Q: What does PET-MAD-S 1.6+D3(BJ) (machine-learned potential) give for cubic CsPbCl₃ [Pm3̄m]?
A: The volume is 35.9 Å³/atom.
In experiments on it, the volume is 35.22 Å³/atom (diffraction).

Q: What does GLLB-SC give for C1 Cs1 N1 S1 [Pnma]?
A: The theoretical band gap is 6.88 eV.

Q: What does DFT-PBE give for NaAlSi [Cmme] (under -1% of biaxial strain in the (110) plane)?
A: The lattice constant a is 5.787 Å, the lattice constant b is 5.896 Å and the lattice constant c is 7.275 Å.

Q: What does TPSS give for a neutral I vacancy in I1 Li1 O3 [P3] (30 atoms per supercell, pure elements as reference) (remark: doubtful: it includes the strain energy of another functional's geometry)?
A: The formation energy is 5.85 eV.

Task: estimate the vdW-DF-C09 result for rock-salt TaC [Fm3̄m] (remark: doubtful: it includes the strain energy of another functional's geometry).
Answer: formation energy -0.75 eV/atom
In experiments on it, the formation enthalpy is -34 kcal/mol (298 K).

Task: estimate the rev-vdW-DF2 result for Mo1 Ni1 O6 Sr2 [I4/m].
Answer: largest spin moment on one atom 1.542 μB
In experiments on it, the ordered moment is 1.92 μB (for Ni, 2 K, neutron powder diffraction).

Task: estimate the PET-OMAD-S (machine-learned potential) result for Rh1 Ti2 Zn5 [I4/mmm] (remark: doubtful: the cell and its end members may not have kept one structure).
Answer: energy of mixing from TiRh3 and TiZn3 in the Pm-3m structure 18.08 meV/atom

Task: estimate the DFT-PBE result for substitutional Nb on the Re site (next to 3 As, 3 Re and 3 S) in As6 Re4 S3 [R3m] (1/8 substitution) (remark: doubtful: it includes the strain energy of another functional's geometry).
Answer: substitution energy -0.44 eV

Q: What does PBE+D3 give for InAlNSb [P3m1]?
A: The density of states within about 0.2 eV of the Fermi level is 0.232 states/eV per atom.

Q: What does PBE+D3(BJ) give for B3 H3 K1 [Fm3̄m]?
A: The mean electronic relative permittivity is 2.903, the long-wavelength refractive index (mean over directions) is 1.704 and the birefringence (extraordinary less ordinary index) is 0.000.

Q: What does PET-OMat-S (machine-learned potential) give for a neutral Li interstitial defect in Au1 Na3 S2 [R3̄c] (24 atoms per supercell, pure elements as reference)?
A: The formation energy is -0.04 eV.

Q: What does DFT-PBE give for an isolated sheet of ordered Hf₀.₇₅Ti₀.₂₅S₂ [P3̄m1] (N = 3 layers)?
A: The ionization potential is 6.33 eV.

Q: What does DFT-PBE give for the (110) surface of AlGaAs2 [P4/mmm] (8.0 Å film)?
A: The mean distance to the nearest neighbour is 2.625 Å, the distance between the film's outermost nuclei is 5.711 Å and the shortest distance between two atoms is 2.531 Å.

Q: What does PET-OMat-S+D3(BJ) (machine-learned potential) give for Bi1 Sb1 Sc2 Se4 Te2 [Cm]?
A: The lowest optical phonon at the zone centre (negative if imaginary) is 45.99 cm⁻¹.

Task: estimate the DFT-r2SCAN result for a neutral N interstitial in La2Pt3AuSi4 [C2] (30-atom cell, from the pure elements) (remark: doubtful: it includes the strain energy of another functional's geometry).
Answer: formation energy 0.33 eV

Q: What does DFT-PBEsol give for a neutral Sc vacancy in In1 O4 Sc1 Zn1 [R3m] (28 atoms per supercell)?
A: The mean outward shift of the defect site's first shell of neighbours is 0.166 Å and the largest shift of a host atom is 0.396 Å.